We ran GGA-PBEsol on Ru3PtNi3Ge4 (P3m1) and found that its electronic density of states near the Fermi level (within about 0.4 eV) is 0.716 states/eV per atom.

We ran PBE+D3(BJ) on monoclinic HfPtSe₄ (P2/m, no. 10) (+3% biaxial strain in the (100) plane, other dimensions held) (remark: doubtful: the gap is so narrow that the bands may be crossed or inverted) and found that its calculated lowest direct band-gap energy E_dir is 0.547 eV.

We ran r²SCAN on trigonal MnNbP₂ (P3̄m1, no. 164) and found that its net magnetic moment μ is 0.6 μB/atom.

When orthorhombic InBPSb (Pmm2, no. 25) is calculated with PET-OMAD-S (machine-learned potential), the softest optical mode frequency at q = 0 (negative if unstable) is 48.20 cm-1.

We ran GGA-PBEsol on tetragonal HfZr₃Se₈ (P4̄m2, no. 115) and found that its enthalpy of formation is -1.1 eV per atom.

As measured, unstrained AlN (P63mc) has an electronic permittivity of 4.6. When aluminium nitride (+1.6% biaxial strain in the (10-10) plane, other dimensions held) is calculated with DFT-LDA, the softest optical mode frequency at q = 0 (negative if unstable) is 238.5 cm-1 and the orientationally averaged electronic relative permittivity εr,∞ is 4.478.

When monoclinic Zn₂SeTe (P2, no. 3) is calculated with GGA-PBEsol, the electron band mass is 0.06 m0.

Experimentally, ZnTe (F-43m) has a volume of 28.22 Å³/atom (diffraction). We ran GGA-PBEsol on hexagonal zinc telluride (P6₄22, no. 181) and found that its atomic volume is 25 Å³ per atom.